Compound & Symmetry & Case & Method & Remark & Result & lab value \\
\hline
TiO$_2$ (titanium dioxide) & I4$_1$/amd & temperature: 300 & Boltzmann equation in PET-MAD, on a structure that the potential relaxed and DFT didn't & - & off-diagonal fraction κ$_{OD}$/κ$_L$ at 300 K (phonon Boltzmann transport, MLFF) 8.26 %; relative contribution of four-phonon processes to the scattering of heat-carrying modes at 300 K, from the Boltzmann transport equation with a machine-learned potential 14.7 %; phonon MFP at 50% of cumulative κ$_L$ at 300 K from the Boltzmann transport equation with an MLIP 9.5 nm; lattice contribution to the a-axis thermal conductivity at 300 K (MLFF + BTE) 10.46 W m⁻¹ K⁻¹; b-axis lattice thermal conductivity at 300 K (machine-learned interatomic potential, phonon BTE) 10.46 W m⁻¹ K⁻¹; κ$_{ph}$ ∥ c (300 K, BTE, ML potential) 5.86 W m⁻¹ K⁻¹ & TiO2 (phase not stated): thermal conductivity = 8.79 W/(m K) (in the basal plane, 317 K), thermal conductivity = 12.6 W/(m K) (along c, 309 K) \\
Sc3S4 & I4/mmm & - & r²SCAN+rVV10 & - & density 3.20 g/cm³; formation energy ΔE$_{cp}$ relative to the most competing phases 45 meV per atom; cohesive energy per atom 5.75 eV per atom; density of states at the Fermi energy 0.25 per eV per atom & - \\
NaCdBS$_3$ & Cc & - & DD-RSH-CAM with spin-orbit coupling & - & calculated difference between the lowest direct and fundamental band gaps (E$_{dir}$ − E$_g$) in DD-RSH-CAM 0.28 eV & - \\
Ti$_3$Nb$_3$W$_2$O$_{16}$ & P-1 & - & rev-vdW-DF2 & - & net magnetic moment μ 0.00 Bohr magnetons per atom & - \\
Ce2O2Te & I4/mmm & - & DFT-r2SCAN & - & mean atomic volume 21.6 A^3/atom & volume = 21.38 Å³/atom (diffraction) \\
zinc-blende gallium antimonide & F-43m & temperature: 300 & DFT-r2SCAN & - & r2SCAN-BTE phonon thermal conductivity at 300 K, maximised over all directions 37.71 W m⁻¹ K⁻¹; average LTC at 300 K excluding isotope scattering, from r2SCAN Boltzmann transport calculations 38.56 W m⁻¹ K⁻¹; 4ph scattering rate Γ$_{4ph}$ normalised by the total rate for heat-carrying modes at 300 K (BTE with r2SCAN force constants) 19.0 %; κ-weighted median phonon MFP (r2SCAN, BTE, 300 K) 655.3 nm; κ$_L$ along a at 300 K (BTE, r2SCAN) 37.71 W m⁻¹ K⁻¹; b-axis lattice thermal conductivity at 300 K from the Boltzmann transport equation with r2SCAN 37.71 W m⁻¹ K⁻¹ & thermal conductivity = 0.33 W/(cm K) (zincblende) \\
RhIrAl2 & Fm-3m & - & DFT-r2SCAN & - & mean atomic volume 13.3 A^3/atom & - \\
MgBe$_3$Se$_4$ & Pmn2$_1$ & - & G₀W₀@r²SCAN (with r²SCAN's spin-orbit coupling added) & - & calculated minimum direct band gap (G0W0+SOC) 5.01 eV; lowest direct bandgap relative to the fundamental bandgap (one-shot GW with spin-orbit interaction) 0.13 eV & - \\
CdMnO2 & I-42d & - & r²SCAN+U & - & modulus of elasticity in shear 19 GPa; Young's modulus (Y) 55 GPa & - \\
SnMo$_4$Tc$_2$Se$_8$ & P-1 & - & r²SCAN+rVV10 & without LO-TO splitting & highest Γ-point phonon frequency 336 cm⁻¹ & - \\
NbMn$_2$Co$_4$Al & P4/mmm & - & DFT-r2SCAN & - & largest site-resolved magnetic moment 3.39 μ_B; magnetic polarization J 1.19 T; magnitude of the spin polarization at the Fermi level 63 %; ferromagnetic stabilization energy relative to the lowest competing magnetic order 123 meV per magnetic atom & - \\
Re$_2$CoGaGe$_4$ & Pnn2 & - & DFT-PBEsol & - & modulus of elasticity in shear 102 GPa; Young's modulus (Y) 258 GPa & - \\
HgSiSe$_3$ & C222$_1$ & - & DFT-r2SCAN & - & modulus of elasticity in shear 14 GPa; Young's modulus (Y) 35 GPa & - \\
KNaAuSb & Pmmn & - & r²SCAN+rVV10 with independent particles and HSE06's gap, where absorption reaches 1 per μm & 0.36 eV above the gap & absorption onset (α = 1 μm⁻¹) 1.42 eV & - \\
Re$_3$B & R-3c & - & DFT-r2SCAN & - & modulus of elasticity in shear 164 GPa; Young's modulus (Y) 427 GPa & - \\
Li$_3$SnGe$_2$ & Cmcm & - & r²SCAN+rVV10 & - & heat of formation -0.25 eV per atom & - \\
KZr$_2$Ni$_2$Bi$_2$Sb & P3m1 & temperature: 300 & Boltzmann equation in PET-MAD, on a structure that the potential relaxed and DFT didn't & - & MLIP-BTE ⟨κ$_{lat}$⟩ at 300 K 2.69 W m⁻¹ K⁻¹; lattice thermal conductivity along the most conductive direction at 300 K from the Boltzmann transport equation with a machine-learned potential 3.66 W m⁻¹ K⁻¹; phonon thermal conductivity κ$_{ph}$ in the direction where it is lowest, from the Boltzmann equation with an ML potential at 300 K 0.74 W m⁻¹ K⁻¹; κ$_L$ anisotropy (max/min) at 300 K from the phonon BTE with an ML potential 4.94; orientation-averaged phonon thermal conductivity at 300 K excluding phonon-isotope scattering (BTE with MLIP force constants) 2.71 W m⁻¹ K⁻¹; phonon ⟨Γ/ω⟩ at 300 K (MLIP, BTE) 1.20 % & - \\
AgTiS2 & P63/mmc & - & DFT-r2SCAN & - & modulus of elasticity in shear 25 GPa; Young's modulus (Y) 69 GPa & - \\
Ba$_2$ErCl$_7$ & P2$_1$/c & - & r²SCAN+rVV10 & - & bulk modulus B$_0$ 37 GPa & - \\
NaAuGa$_2$S$_4$ & Cm & - & r²SCANh, of the electrons alone, at long wavelengths & - & birefringence magnitude 0.268; n 2.171 & - \\
Tl$_3$LaS$_3$ & P2$_1$/m & (201) facet & r²SCAN+rVV10 & - & surface energy 0.23 J/m2 & - \\
VH$_2$ (vanadium dihydride) & I4/mmm & - & DFT-r2SCAN & - & largest site-resolved magnetic moment 1.33 μ_B; magnitude of the spin polarization at the Fermi level 0.00 % & - \\
Ag$_2$Pb$_2$Te$_2$S & R-3m & - & DFT-HSE06 & - & calculated minimum direct band gap 1.14 eV & - \\
LiNiAl$_2$ & Fm-3m & - & r²SCAN+rVV10 & - & net magnetic moment μ 0.00 Bohr magnetons per atom & - \\